First-principles data

1. KPt2Se3 [R-3m]: HSE06 hybrid DFT calculated band gap 1.62 eV
2. alpha-NaSbS2: DD-r²SCANH with spin-orbit coupling calculated band gap 1.79 eV; vs measured: optical gap = 1.73 eV (at room temperature, by diffuse reflectance, on a powder)
3. Na5AgBi2 [Pmmn]: HSE06 hybrid DFT calculated band gap 0.00 eV
4. RbI3 [Pnma]: r²SCAN+rVV10 calculated band gap 1.98 eV
5. KGdBe2Ge2 [P-3m1]: r2SCAN meta-GGA calculated band gap 0.00 eV
6. Ta3PoI7 [P3m1]: HSE06 hybrid DFT calculated band gap 1.07 eV
7. SrCd2P2 [P-3m1]: HSE06 with spin-orbit coupling calculated band gap 1.47 eV; vs measured: band gap = 1.29 eV (a direct gap, at 298 K, by photoluminescence, on a powder)
8. Ca2TiF6 [P-3m1]: HSE06 hybrid DFT calculated band gap 3.25 eV
9. Rh4AgZn5 [P4/m]: r2SCAN meta-GGA calculated band gap 0.00 eV
10. TlBaAsO4 [Pnma]: HSEsol calculated band gap 4.82 eV
11. Tl2HfCl6 [Fm-3m]: HSE06 hybrid DFT calculated band gap 5.01 eV
12. CaBe2TeO6 [R-3]: r2SCAN meta-GGA calculated band gap 4.43 eV
13. Ba2SbI [R-3m]: HSE06 hybrid DFT calculated band gap 1.53 eV
14. Tl2AgGaF6 [R-3]: HSE06 hybrid DFT calculated band gap 4.76 eV
15. Tl2AgCuTe2 [P4/nmm]: r²SCAN+rVV10 calculated band gap 0.29 eV
16. LiRuF6 [R-3]: DFT (PBE) calculated band gap 1.24 eV
17. BaCoMnOS2 [P21/m]: HSE06 hybrid DFT calculated band gap 3.10 eV
18. Y2PtI2 [P-3m1]: DFT (PBE) calculated band gap 0.00 eV
19. KTl3CrF5 [R-3m]: r²SCAN+U calculated band gap 0.22 eV
20. SrO4 [I4/mmm]: DFT (PBE) calculated band gap 0.00 eV
21. K2BiNbO6 [Amm2]: r2SCAN meta-GGA calculated band gap 0.00 eV
22. RbLuSe2 [R-3m]: HSEsol calculated band gap 2.67 eV
23. Ag2HgSiSe4 [I-42m]: HSE06+D3 calculated band gap 1.03 eV
24. Ra2MgCl6 [Fm-3m]: HSE06 hybrid DFT calculated band gap 5.95 eV
25. BeC4O [P3m1]: DFT (PBE) calculated band gap 3.32 eV
26. ZrTiSe4 [P2/m]: HSE06+D3 calculated band gap 0.07 eV
27. LuOCl [Pmmn]: G0W0 with spin-orbit coupling calculated band gap 7.15 eV
28. Ba2Pb(AsO4)2 [R-3m]: r2SCAN meta-GGA calculated band gap 4.48 eV
29. double perovskite Cs2AgGaBr6: HSE06 hybrid DFT calculated band gap 1.05 eV
30. BaCd2P2 [P-3m1], start: r²SCAN: GW (G0W0@r²SCAN) calculated band gap 1.54 eV; vs measured: band gap = 1.46 eV (powder, photoluminescence)
31. HfAuGa [P-6m2]: DFT (PBE) calculated band gap 0.00 eV
32. BaLuCuSe3 [Cmcm]: r2SCAN meta-GGA calculated band gap 1.21 eV